First-principles data

Crystal & Space group & System & measured & Method & Remark & Result \\
\hline
Au3ZnAl2 & P4/mmm & on the lattice of Ni3ZnAl2 & - & HISS & - & density of states N(E) averaged over approximately E_F ± 0.2 eV 0.161 states/eV per atom \\
elemental phosphorus & P2/m & +1% uniaxial strain along [010] & unstrained P (α white, I-43m): density = 1.83 g/cm³ (293 K) & r2SCAN+D3(BJ) & - & a 4.451 Å; unit-cell parameter b 3.321 Å; lattice constant c 5.563 Å; crystallographic density D_x 2.578 g cm⁻³; mean nearest-neighbour distance 2.216 Å; shortest P–neighbor distance in the first coordination shell 2.216 Å \\
CaB2C2 & I4/mcm & - & - & PBEsol & - & frequency of the lowest Γ-point optical mode (negative values denote imaginary frequencies) 206.6 cm⁻¹; directionally averaged lattice thermal conductivity κ_L at room temperature 31.94 W/(m K); in-plane (⊥ c) lattice thermal conductivity at room temperature 40.99 W/(m K); lattice thermal conductivity κ_L along c at room temperature 13.83 W/(m K); average κ_L at room temperature (isotopically pure) 35.33 W/(m K) \\
Cd3PFI2 & Pm & - & - & optB88-vdW & - & V/N 33.6 Å³ per atom \\
WSi2 & P6422 & on the lattice of MnSi2 & WSi2 (I4/mmm): highest zone-centre phonon = 450 cm⁻¹ (film, Raman scattering) & PBEsol & without LO-TO splitting & maximum zone-center phonon frequency (no LO-TO splitting) 521 cm⁻¹ \\
AlB2P2As & I-4m2 & +3% biaxial strain in the (100) plane, other dimensions held & - & HSE06 & - & calculated band gap E_g 1.27 eV \\
wurtzite-derived Mg2PN3 & - & -1% uniaxial strain along [001] & - & r2SCAN+D3(BJ) & - & static k value 9.2 \\
Sr2Au2InAg & P1 & - & - & PET-OMAD-S (machine-learned potential) & - & highest phonon frequency at q = 0 for the cell used in the calculation 146.3 cm⁻¹; formation energy referenced to the C2/m phases of SrAuAg and SrAuIn 12.09 meV per atom \\
LaNi2Ga & R-3m & on the lattice of LaNi2Si & - & rSCAN & - & mean magnitude of the group velocity on the Fermi surface 4.334 10⁵ m/s \\
AgCuCdSnS4 & I-4 & - & - & r2SCAN & - & electron effective mass 0.08 m_0 \\
Rb2TeBr4I2 & C2/m & - & - & PBEsol & - & V/N 37.3 Å³ per atom \\
mohite (dicopper tin trisulfide) & - & +1% uniaxial strain along [001], other dimensions held & - & PBEsol & - & mean nearest-neighbour distance 2.301 Å; shortest S–neighbor distance in the first coordination shell 2.272 Å; first-shell S bond distance (max.) 2.526 Å \\
Ti2V2Au & I4/mmm & - & - & r2SCAN & - & ρ(300 K) 50.8 uOhm cm \\
Sc2YAl2N5 & R3m & +3% biaxial strain in the (0001) plane, other dimensions held & - & HISS & - & frequency of the lowest Γ-point optical mode (negative values denote imaginary frequencies) 60.93 cm⁻¹ \\
Pd4Au4Ge & I4/mmm & - & - & r2SCAN+rVV10 & - & density of states N(E) averaged over approximately E_F ± 0.2 eV 0.373 states/eV per atom \\
Ag2Al2SSe3 & C2 & - & - & r2SCAN & - & calculated band gap E_g 1.97 eV \\
RbCu3O2 & P-3m1 & - & - & MACE-MPA-0 (machine-learned potential) & - & V/N 20.2 Å³ per atom \\
Na2LaO6I & R-3 & +2% biaxial strain in the (11-20) plane & - & PBEsol & - & static k value 24.9 \\
BiGaF6 & R-3 & - & - & r2SCAN & - & static k value 9.8 \\
Sn3Se4 & Pbam & - & - & HISS & doubtful: it relaxed to a cell whose proportions differ from the given one's by over 8%; without LO-TO splitting & maximum zone-center phonon frequency (no LO-TO splitting) 224 cm⁻¹ \\
ordered Zn0.4Cd0.6Te & I-4m2 & - & - & TASK & - & harmonic mean of the directional hole effective masses 0.281 m_0 \\
SnCoGe & F-43m & - & - & HSE12s & - & calculated band gap E_g 0.00 eV \\
Sr4AsSbBr2 & P2/m & - & - & r2SCAN & - & electron effective mass 0.35 m_0 \\
MgSc2GeO6 & R-3 & - & - & ωB97X & - & calculated band gap E_g 11.86 eV \\
TaOs2In & Fm-3m & - & - & HSE12s & without LO-TO splitting & maximum zone-center phonon frequency (no LO-TO splitting) 204 cm⁻¹ \\
LaY2Cu & P4mm & - & - & HSE12s & without LO-TO splitting & maximum zone-center phonon frequency (no LO-TO splitting) 132 cm⁻¹ \\
Sc2Zr2Cu & I4/mmm & - & - & MACE-MPA-0 (machine-learned potential) & - & enthalpy of formation -0.10 eV per atom \\
Ta3NbW2 & P4/mmm & - & - & PBEsol & - & frequency of the lowest Γ-point optical mode (negative values denote imaginary frequencies) 65.21 cm⁻¹ \\
Hf4NiZn & Cmmm & on the lattice of Hf4PdZn & - & r2SCAN & - & mean nearest-neighbour distance 2.880 Å; mean Ni-site bond distance (CN = 12) 2.982 Å \\
ordered GeS0.75Te0.25 & R3m & - & - & LDA & - & enthalpy of formation -0.06 eV per atom \\
Ti2S & P-3m1 & on the lattice of Hf2S & - & r2SCAN & - & density of states N(E) averaged over approximately E_F ± 0.2 eV 0.568 states/eV per atom; mean magnitude of the group velocity on the Fermi surface 2.200 10⁵ m/s \\
Ba5Bi2OS & P4/mmm & - & - & PBEsol & - & elastic stiffness c13 20.37 GPa; elastic stiffness c33 70.31 GPa; elastic stiffness c44 17.59 GPa; polycrystalline Poisson's ratio ν (Hill average) 0.258; polycrystalline longitudinal elastic wave velocity v_l 3.314 km s⁻¹; shear sound speed (polycrystalline) 1.894 km s⁻¹ \\